With DFT (PBEsol), we obtain for Ti5Mo2C3N4 (space group Imm2) (+3% biaxial strain in the (100) plane) a volume of 10.1 Å³ per atom. Calculations on SnSi2O6 (space group C222) with SevenNet-l3i5 (machine-learned potential) yield a volume of 16.5 Å³ per atom. Calculations on BiSbTe3 (space group R3m, No. 160) with PET-MAD-S 1.6+D3(BJ) (machine-learned potential) yield a volume of 33.9 Å³ per atom. Calculations on V2MoRu3Si3 (space group Amm2, No. 38) with PET-OMAD-S (machine-learned potential) yield a volume of 13.4 Å³ per atom. Calculations on TaGe (space group F-43m, No. 216) with PET-OMat-S (machine-learned potential) yield a volume of 24.9 Å³ per atom. Calculations on NaLiC2 (space group C2/c, No. 15) ((001) biaxial strain, ε = +1.5%) with DFT (PBE) yield a volume of 15.3 Å³ per atom. Calculations on Al2Ga2NP3 (space group R3m, No. 160) (at a pressure of 3 GPa) with GFN1-xTB (tight binding) yield a volume of 19.1 Å³ per atom. With MACE-MPA-0 (machine-learned potential), we obtain for NiW2 (space group Fm-3m, No. 225) a volume of 15.8 Å³ per atom. Calculations on demicheleite-(Cl) (bismuth sulfide chloride) (space group Pnma, No. 62) (at a pressure of 6 GPa) with PBE+D3 yield a volume of 22.8 Å³ per atom. When BiSCl (Pnma) at ambient pressure is measured, the volume is 25.33 Å³/atom (diffraction). Calculations on CuAu-ordered Ga2PAs (space group P-4m2) (-3% biaxial strain in the (001) plane) with PBE+SOC yield a volume of 21.8 Å³ per atom. Calculations on V2WCN2 (space group Amm2) (+4.5% biaxial strain in the (001) plane) with PET-OMat-S (machine-learned potential) yield a volume of 10.0 Å³ per atom. With RPBE, we obtain for ScAlN2 (space group P4/mmm) (-1% uniaxial strain along [100]) a volume of 10.3 Å³ per atom. With rigid-ion Morse (force field), we obtain for SrAl4O7 (strontium dialuminate) (space group C2/c, No. 15) (-3.6% uniaxial deformation along [100]) a volume of 12.4 Å³ per atom. Experiment gives unstrained SrAl4O7 (C2/c) a volume of 13.03 Å³/atom (diffraction). Calculations on CoNi3Si2 (space group P2_1/m, No. 11) with PET-OMat-S (machine-learned potential) yield a volume of 10.9 Å³ per atom. With PBE+D3, we obtain for Ca2AsCl (space group P3m1, No. 156) ((0001) biaxial strain, ε = +1.5%) a volume of 30.4 Å³ per atom. Calculations on SrZn2 (space group P6/mmm) (at 3 GPa) with RPBE yield a volume of 24.7 Å³ per atom. When SrZn2 (Imma) at ambient pressure is measured, the volume is 24.28 Å³/atom (diffraction). Calculations on Ti3Ta3Ru4Cu2 (space group P-3m1, No. 164) ((0001) biaxial strain, ε = +2.4%) with PET-OMAD-S (machine-learned potential) yield a volume of 15.1 Å³ per atom. Calculations on NiFeF5 (space group C2/c, No. 15) with PBE+U yield a volume of 12.9 Å³ per atom. With PET-OMAD-S (machine-learned potential), we obtain for Ba3ZrTi2O9 (space group P4/mmm, No. 123) a volume of 13.3 Å³ per atom. Calculations on TiPtSe4 (space group P-3m1) (-1% biaxial strain in the (0001) plane) with GFN1-xTB (tight binding) (remark: doubtful: it relaxed to a cell whose proportions differ from the given one's by over 8%) yield a volume of 18.7 Å³ per atom. With DFT (PBE), we obtain for cubic boron nitride a volume of 6.0 Å³ per atom. Experiment gives it a volume of 5.91 Å³/atom (diffraction). With PET-OMat-S (machine-learned potential), we obtain for K2NiF4-type La2NiO4 a volume of 14.7 Å³ per atom. Experiment gives La2NiO4 (I4/mmm) a volume of 13.52 Å³/atom (diffraction). Calculations on K2CdHgBr6 (space group P4/mmm, No. 123) (at a pressure of 4.5 GPa) with DFT (PBEsol) yield a volume of 29.3 Å³ per atom. With rev-vdW-DF2, we obtain for VReS2Te2 (space group P-6m2, No. 187) ((0001) biaxial strain, ε = -0.75%) a volume of 20.0 Å³ per atom.